crystal	symmetry	theory	remark	formation energy [eV per atom]	observed
AlPt$_{2}$Y	P6$_{3}$/mmc	r2SCAN meta-GGA	-	-1.3	-
Cu$_{2}$LaO$_{4}$	I4$_{1}$/a	r2SCAN meta-GGA	-	-1.9	-
Hf3SnTe4	I4mm	r2SCAN meta-GGA	doubtful: it includes the strain energy of another functional's geometry	-0.5	-
Cr23C6	Fm-3m	DFT (PBEsol)	-	-0.1	formation enthalpy = -289.9 kJ/mol (298 K, adiabatic oxygen combustion calorimetry)